First-principles data

the HfTi2Si3C6 (010) surface (Cm, #8) (9.7 Å thick layer) was studied in GGA-PBEsol, where its E_vac − E_VBM equals 4.40 eV.

Within GGA-PBE, the Hg5SSe2Te2 (11-20) surface (R3m, #160) (6.8 Å thick layer) is found to have an E_vac − E_VBM of 5.24 eV.

An ultrathin sheet of InGaSe2 was studied in HSE06 (remark: doubtful), where its E_vac − E_VBM equals 6.57 eV.

An ultrathin sheet of ZrSnS4 (P2/m, #10) (2 monolayers) was studied in r²SCAN, where its E_vac − E_VBM equals 6.88 eV.

A (101)-oriented film of TiO2 (~10 Å thick, outermost O replaced by S) was studied in GGA-PBEsol, where its E_vac − E_VBM equals 7.20 eV.

the InI (001) surface (Cmcm, #63) (9.3 Å thick layer) was studied in GGA-PBE, where its E_vac − E_VBM equals 5.23 eV.

The (11-20) surface of CuPt-ordered Ga2PAs (R3m) (6.0 Å film) was studied in PBEsol+D3, where its E_vac − E_VBM equals 5.17 eV.

In the lab, AlSb (phase not stated) shows an ionisation energy of 5.22 eV (photothreshold). the wurtzite AlSb (11-20) surface (6.5 Å thick layer) was studied in r²SCAN, where its E_vac − E_VBM equals 5.24 eV.

Within GGA-PBE, the LiAlS2 (11-20) surface (P3m1, #156) (5.6 Å thick layer) is found to have an E_vac − E_VBM of 6.44 eV.

Measurements on Sb2Se3 (orthorhombic, Pbnm setting, Pnma) find an ionisation energy of 5.13 eV ((100) face, XPS valence band edge and secondary electron cut-off). A sheet of Sb2Se3 (Pnma) (1 layer) was studied in LDA, where its E_vac − E_VBM equals 5.31 eV.

the Pb2STe (11-20) surface (R-3m, #166) (4.4 Å thick layer) was studied in r²SCAN, where its E_vac − E_VBM equals 4.98 eV.

the BaAgBi (11-20) surface (P6_3/mmc, #194) (4.9 Å thick layer) was studied in GGA-PBE, where its E_vac − E_VBM equals 3.63 eV.

Within GGA-PBE, the PdSeS (100) surface (Pca2_1, #29) (8.5 Å thick layer) is found to have an E_vac − E_VBM of 5.10 eV.

the PbSnTe2 (110) surface (P4/mmm, #123) (12.7 Å thick layer) was studied in HSE06, where its E_vac − E_VBM equals 4.47 eV.

Within PBEsol+U, the orthorhombic ZnAs (010) surface (11.0 Å thick layer) is found to have an E_vac − E_VBM of 4.88 eV.

In the lab, CuInSe2 (I-42d) shows an ionisation energy of 5.65 eV (single crystal, (011) face, photoelectron spectroscopy). The (110) surface of chalcopyrite CuInSe2 (I-42d) (4.2 Å film) was studied in GGA-PBEsol, where its E_vac − E_VBM equals 5.35 eV.

Within r²SCAN, the (010) surface of In2Al2N3P (Cm) (5.3 Å film) is found to have an E_vac − E_VBM of 5.40 eV.

An ultrathin sheet of MoWS4 was studied in GGA-PBE, where its E_vac − E_VBM equals 5.82 eV.

the Ga2Al2SiO8 (001) surface (C2/m, #12) (15.0 Å thick layer) was studied in GGA-PBEsol, where its E_vac − E_VBM equals 6.68 eV.

Within r2SCAN+D3(BJ), an ultrathin sheet of InGaSSe (Cm, #8) (1-layer slab) is found to have an E_vac − E_VBM of 6.23 eV.

Within GGA-PBEsol, an ultrathin sheet of Pt4Te3SSe4 (remark: doubtful) is found to have an E_vac − E_VBM of 5.07 eV.

the SnGeO4 (001) surface (P-42_1m, #113) (6.1 Å thick layer) was studied in RPBE+D3, where its E_vac − E_VBM equals 7.73 eV.

Within HSE06@PBE, a (11-20)-oriented film of K2PtC2 (approximately 10 Å thick, indexed in the ordered unit cell, with Rb on the outermost K sites) is found to have an E_vac − E_VBM of 2.72 eV.

Within r²SCAN, an ultrathin sheet of B3P2N (Cmcm, #63) (2 monolayers) is found to have an E_vac − E_VBM of 4.60 eV.

The (110) surface of thortveitite (Sc2Si2O7) (C2/m) (15.4 Å film) was studied in LDA, where its E_vac − E_VBM equals 7.48 eV.

the CdSb (010) surface (Pbca, #61) (8.3 Å thick layer) was studied in GGA-PBEsol, where its E_vac − E_VBM equals 4.47 eV.

Within r²SCAN, an ultrathin sheet of Ga2TeSe (R3m, #160) (3 monolayers) (remark: doubtful) is found to have an E_vac − E_VBM of 4.61 eV.

Within GGA-PBEsol, the SrCaPBr (110) surface (P4/mmm, #123) (12.3 Å thick layer) is found to have an E_vac − E_VBM of 3.32 eV.

Within GGA-PBE, the HfSnS4 (110) surface (I4_1/a, #88) (4.4 Å thick layer) is found to have an E_vac − E_VBM of 5.95 eV.

Within LDA, the thortveitite-type In2Ge2O7 (110) surface (C2/m, #12) (10.5 Å thick layer) is found to have an E_vac − E_VBM of 7.69 eV.

As measured, SnS2 (P-3m1) has an ionisation energy of 6.44 eV (single crystal, 300 K, slight surface contamination, possible band bending, XPS). Within HSE06@PBE, an ultrathin sheet of 2H-SnS2 (P-3m1, #164) (4 monolayers) is found to have an E_vac − E_VBM of 7.18 eV.

Within r²SCAN, the (010) surface of GeCSi6 (Cm) (7.3 Å film) is found to have an E_vac − E_VBM of 5.05 eV.